Formula & Symmetry & Method & V/N [Å³ per atom] & measured \\
\hline
orthorhombic CaYNi2Ge4 & Amm2 & r²SCAN & 17.9 & - \\
tetragonal Ba8Bi5I & I-4 & r2SCAN+rVV10 & 42.7 & - \\
monoclinic CuNiI4 & C2 & r2SCAN+U+rVV10 & 32.6 & - \\
monoclinic SrCa8Ag2 & C2/m & r²SCAN & 38.5 & - \\
tetragonal MgZrCr & P4/nmm & r²SCAN & 19.7 & - \\
orthorhombic zirconium diantimonide & Pnnm & r²SCAN & 24.8 & volume = 24.13 Å³/atom (diffraction) \\
monoclinic La3Al2Ge4 & C2/m & r²SCAN & 23.8 & - \\
CuSnBi & F-43m & r²SCAN & 24.3 & - \\
Ba2Zn15In2 & R-3m & r²SCAN & 18.4 & - \\
hexagonal Mg3PdCu2In3 & P-62m & r²SCAN & 18.2 & - \\
tetragonal EuPd2Sn2 & P4/nmm & r²SCAN & 22.7 & - \\
orthorhombic Ca3Pt4Zn4 & Immm & r²SCAN & 19.0 & - \\
hexagonal YbPt3Ga2 & P6/mmm & r²SCAN & 17.6 & - \\
C10H5ClO3 & P-1 & r2SCAN+rVV10 & 10.6 & volume = 10.99 Å³/atom (100 K, diffraction) \\
tetragonal Rh4Pd5Si4 & I4/m & r²SCAN & 13.8 & - \\
SrCu(CO3)2 & P-1 & r2SCAN+U & 11.8 & - \\